C10H8Br2Fe (P21): calculated and measured properties

### Volume
| source | value | notes |
|---|---|---|
| rVV10 | 11.29 Å³/atom | calculated |
| r²SCAN+D3(BJ) | 11.44 Å³/atom | calculated |
| HSE06+D3(BJ) | 11.5 Å³/atom | calculated |
| PET-OMat-S+D3(BJ) (machine-learned potential) | 11.29 Å³/atom | calculated |
| r²SCAN+rVV10 | 11.23 Å³/atom | calculated |
| SCAN+rVV10 | 11.14 Å³/atom | calculated |
| expt. | 11.53 Å³/atom | 100 K, diffraction |

### Highest zone-center phonon (calculated without LO-TO splitting)
| source | value | notes |
|---|---|---|
| PET-OMat-S+D3(BJ) (machine-learned potential) | 3184 cm⁻¹ | calculated |
| r²SCAN+D3(BJ) | 3248 cm⁻¹ | calculated |
| HSE06+D3(BJ) | 3283 cm⁻¹ | calculated |
| rVV10 | 3164 cm⁻¹ | calculated |
| expt. | 3110 cm⁻¹ | powder, 295 K, FTIR in KBr pellet |